Task: estimate the r2SCAN result for a Ge substitutional on In (site 1 of 6) in In3N2As [P3m1] (1-in-18 replacement).
Answer: lattice constant a 3.766 angstrom, lattice parameter c 18.65 angstrom, mean distance between the dopant and the closest atom 1.919 angstrom and relative variation of the volume per atom -0.830 %

Q: What does HSE06 give for HfTlSe2Cl [P2_1/m]?
A: The minimum interatomic distance is 2.413 angstrom.

Q: What does MACE-MPA-0 (machine-learned potential) give for a Mg substitutional on Mn in Ga2ZnMn [P4/mmm] (1-in-8 replacement)?
A: The ΔE_sub is 0.40 eV.

As measured, Cu2SiSe3 (Cc) has a = 6.669, b = 11.797, c = 6.633 Å (single crystal, single-crystal X-ray diffraction, on the paper's own axes) and a density of 5.237 g/cm³ (β, monoclinic, X-ray density).
Q: What does r2SCAN give for Cu2SiSe3 [Cc]?
A: The lattice constant a is 6.676 angstrom, the unit cell dimension b is 11.73 angstrom, the lattice parameter c is 6.681 angstrom, the crystal density is 5.250 g/cc, the average nearest-neighbor distance ⟨d_NN⟩ is 2.322 angstrom and the lattice parameter β (conventional cell) is 108.5 degrees.

Task: estimate the WC result for the ZnHgMg2S4 (1 0 0) surface [I-42m] (thickness t = 14.2 Å) (remark: doubtful: it includes the strain energy of another functional's geometry).
Answer: surface formation energy 1.25 J/m2

Task: estimate the PBEsol result for Al4Ni3Ru2Ti [P4mm].
Answer: E_f -0.66 eV atom⁻¹

Task: estimate the vdW-DF2 result for a (0001)-oriented film of Co4Fe (thickness ≈ 8 Å, indexed as {111} in the underlying cubic cell, Mn substituted for the outermost Co).
Answer: vacuum work function 4.14 eV

Task: estimate the r2SCAN result for the (0 1 0) facet of Mg2SiO4 (dimagnesium silicate) [Fddd] (thickness t = 7.0 Å).
Answer: surface formation energy 1.07 J/m2

Q: What does PET-OMat-S (machine-learned potential) give for SrMgAg2In2 [P-3m1]?
A: The elastic tensor component C44 is 13.06 GPa, the Poisson's ratio from the Hill-averaged bulk and shear moduli is 0.324, the speed of sound (longitudinal, polycrystalline) is 3.231 km s⁻¹, the v_t (polycrystal) is 1.649 km s⁻¹ and the Debye characteristic temperature from elastic data is 186.9 K.

Q: What does rev-vdW-DF2 give for neutral antisite S on the Sb sublattice (site 2 of 4) in Sb4SSe3Te2 [Cm] (30-atom supercell, elemental reference states)?
A: The formation energy E_f is 1.32 eV.

Task: estimate the r2SCAN result for MnNi4Si5Ge [Cm].
Answer: net magnetic moment μ 0.38 μB/atom

Q: What does r2SCAN give for In2Al10P4Bi3As5 [P1] (remark: doubtful)?
A: The conduction-band effective mass is 0.34 m_0.

Task: estimate the r2SCAN+rVV10 result for Ta substituting for Pt in CoPt3 [Pm-3m] (1 in 24) (remark: doubtful).
Answer: total spin magnetic moment of the cell 22.34 μ_B

Q: What does r2SCAN give for a Sn substitutional on Al in Al2Ir3Mn [P4/mmm] (1-in-8 replacement)?
A: The ΔE_sub is 2.59 eV.

Q: What does MACE-MPA-0 (machine-learned potential) give for Mn substituting for Mo in Ta5Mo [P-3m1] (1 in 6)?
A: The ΔE_sub is 0.24 eV.

Task: estimate the r2SCAN+D3(BJ)-ATM result for Y2RhSi3 [P63/mmc].
Answer: average DOS within approximately ±0.4 eV of the Fermi level 0.288 states/eV per atom